Simulation summary

Within r²SCAN, La2AsO2 (I4/mmm) is found to have a V/N of 21.5 Å3/atom.

Within GGA-PBEsol, WCs₂O₄ (I-42m, tetragonal) is found to have a V/N of 32.1 Å3/atom.

HfGe (Fm-3m, cubic) was studied in AM05, where its V/N equals 19.2 Å3/atom.

AgRbTe (P6₃/mmc, hexagonal) was studied in HSE, where its V/N equals 35.2 Å3/atom.

Within r²SCAN+D3(BJ)-ATM, Mg2Cd3S5 (Imm2) (+2% biaxial strain in the (100) plane) is found to have a V/N of 24.5 Å3/atom.

Measurements on MoO2 (P42/mnm) find a volume of 11.02 Å³/atom (diffraction). Within MS-PBEl, rutile MoO₂ (P4₂/mnm, tetragonal) is found to have a V/N of 11.6 Å3/atom.

RhMnTiGe (F-43m, cubic) ((001) biaxial strain, ε = -0.8%) was studied in HSE, where its V/N equals 12.9 Å3/atom.

Within GGA-PBEsol, Zn₅Zr (Cmmm, orthorhombic) is found to have a V/N of 15.3 Å3/atom.